With DFT (PBEsol), we obtain for a Ni dopant on a Co site in B2 CoAl in Pm3̄m (x_Ni = 6.25%) (remark: doubtful) a density of states N(E) averaged over approximately EF ± 0.4 eV of 0.475 states/eV per atom. Calculations on cubic Cu₃TaSe₄ in P4̄3m with DFT (PBE) yield a computed bandgap energy of 1.6 eV. Measurements on Cu3TaSe4 (P-43m) find a band gap of 2.35 eV. With DFT-LDA, we obtain for a neutral Sc antisite on the Ge site in trigonal Sc₂Ge₂Te₅ in P3̄m1 (36-atom supercell, elemental reference states) (remark: doubtful: it includes the strain energy of another functional's geometry) a defect formation energy of -2.1 eV. With optB88-vdW, we obtain for orthorhombic Ag₃Cu₃In₂ in Pmm2 a volume per atom of 18 Å³/atom. Calculations on monoclinic ScTaPb₂Ge₂ in C2 with PET-OMAD-S (machine-learned potential) (remark: doubtful: the cell and its end members may not have kept one structure) yield a mixing enthalpy with respect to F222 ScTaGe₄ and F222 ScTaPb₄ of 101.9 meV atom⁻¹. With PBE+D3(BJ), we obtain for In substituting for Nb in NbMoS4 in P-6m2 (1 in 4) a density of states N(E) averaged over approximately EF ± 0.4 eV of 0.281 states/eV per atom. Calculations on the (1 0 0) facet of tetragonal LiBeAs in P4/nmm (11.2 Å thin film) with DFT (PBE) yield an ionization potential of 4.1 eV. Calculations on a neutral C vacancy (next to 3 Nb and 3 Ta) in Ta3NbC4 in R-3m (32-atom cell, from the pure elements) with PET-OMAD-S (machine-learned potential) yield a defect formation energy of 0.2 eV. Calculations on monoclinic ZnSiO₃ in C2/m with DFT (PBEsol) yield an average electron effective mass of 0.33 m_0. With PBE0@PBE, we obtain for the (101̄0) facet of hexagonal AlInO₃ in P6₃/mmc (11.3 Å thin film) a computed bandgap energy of 3.7 eV. Calculations on a Bi dopant on a Pb site in tetragonal In₄Sn₃Pb in I4̄2m (1/4 substitution) with DFT (PBE) (remark: doubtful: it includes the strain energy of another functional's geometry) yield an energy of substitution of -0.1 eV. With MACE-MPA-0+D3(BJ) (machine-learned potential), we obtain for ScInO3 in R3c a lowest Γ-point phonon frequency excluding acoustic modes (imaginary reported as negative) of 139.8 cm⁻¹. Calculations on a Ba dopant on a La site (site 2 of 2) in C-type La₂O₃ (1/16 substitution) with r2SCAN+D3(BJ) (remark: doubtful: the moment doesn't fit the electron count, so bands are partly filled on this k-mesh) yield a total spin moment per cell of 0.612 μ_B and a maximum site-projected spin moment of 0.047 μ_B. With r2SCANh, we obtain for the (11-20) surface of HgSnCO in R3m (3.6 Å film) a computed bandgap energy of 1.5 eV. With r2SCAN+D3(BJ), we obtain for a neutral S self-interstitial in orthorhombic Mo₂SBr₂ in Cmcm (30-atom supercell) a maximum displacement of a host atom from its unrelaxed position of 1.536 angstrom. With PBE0@PBE, we obtain for the (112̄0) facet of wurtzite AlAs in P6₃mc (16.2 Å thin film) a computed bandgap energy of 2.8 eV. Measurements on bulk AlAs (phase not stated) find a band gap of 2.2 eV (at 0 or 4 K). Calculations on N substituting for O (site 3 of 3) in Ta2O5 in Cmmm (under +0.8% of biaxial strain in the (001) plane, 10% N) with B3LYP+D3(BJ)-ATM (remark: doubtful) yield a computed largest gap near EF of 2.822 eV. Measurements on Ta2O5 (phase not stated) find a band gap of 4.0 eV (n-type). Calculations on the (001) surface of rutile HfO2 in P42/mnm (4.8 Å film) with DFT (PBEsol) yield a computed bandgap energy of 2.5 eV. Measurements on bulk HfO2 (amorphous) find a band gap of 5.7 eV (electron energy loss spectroscopy). With HSE06@PBE, we obtain for the (112̄0) facet of rhombohedral Zr₂IrAuSn₂ in R3m (4.5 Å thin film) (remark: doubtful: the step to a band edge, which was taken from another method's bands, may not hold here) an ionization potential of 4.2 eV. With DFT (PBE), we obtain for a neutral Ti vacancy defect (11-fold site) in hexagonal Ti₂P in P6̄2m (27-atom supercell) a mean outward displacement of first-shell atoms from the defect site of -0.028 angstrom and a maximum displacement of a host atom from its unrelaxed position of 0.193 angstrom. Calculations on a two-dimensional structure of monoclinic W₂MoS₃Se₃ in Cm (layer count 2) with PBE+D3(BJ) yield a mean distance to the closest neighbouring atom of 2.448 angstrom, a thickness t measured between outermost atomic centres of 9.708 angstrom and an avg. interlayer spacing of 6.282 angstrom. With DFT (PBEsol), we obtain for rhombohedral GaAlPSb in R3m (remark: doubtful) a density of states N(E) averaged over approximately EF ± 0.2 eV of 0.038 states/eV per atom. With PW91, we obtain for cubic CaAg₃ in Pm3̄m an E_f of -0.2 eV/atom. With r2SCAN meta-GGA, we obtain for rhombohedral In₄Te₃ in R3̄m (remark: doubtful) a density of states N(E) averaged over approximately EF ± 0.4 eV of 0.429 states/eV per atom. With rSCAN, we obtain for NaLi3Nb4O12 in R3 a computed bandgap energy of 3.7 eV. With HSE06@PBE, we obtain for the (112̄0) facet of trigonal In₃P₂As in P3m1 (6.3 Å thin film) an E_vac − E_CBM of 4.4 eV. With SCAN, we obtain for an Ag dopant on a Ni site in cubic NiTi₂ in Fm3̄m (1/8 substitution) a density of states N(E) averaged over approximately EF ± 0.4 eV of 1.211 states/eV per atom, a spin polarization near the Fermi level of 23.95 %, a total spin moment per cell of 10.68 μ_B and a maximum site-projected spin moment of 0.646 μ_B. With DFT-LDA, we obtain for the (010) surface of FeB-type TiSi in Pnma (9.1 Å film) (remark: doubtful: it includes the strain energy of another functional's geometry) a surface formation energy of 2.3 J/m². With DFT (PBEsol), we obtain for Mg4Cr4P4Br3Cl in Imm2 a mean bond length at the Cl site for 4-fold coordination of 2.560 angstrom. With DFT (PBE), we obtain for monoclinic GaB₅As₆ in Cm an a-axis lattice constant of 13.12 angstrom, a b of 3.480 angstrom and a c-axis lattice parameter of 8.380 angstrom. Calculations on a Pd dopant on a Ni site (next to 1 Ge, 6 Ni and 6 Si) in rhombohedral ordered NiGe₀.₂₅Si₀.₇₅ in R3 (x_Pd = 12.5%) with optB88-vdW yield a density of states N(E) averaged over approximately EF ± 0.4 eV of 0.393 states/eV per atom. Calculations on the (1 0 0) facet of orthorhombic TaRe in Cmmm (7.9 Å thin film) with DFT (PBE) yield a workfunction of 4.0 eV.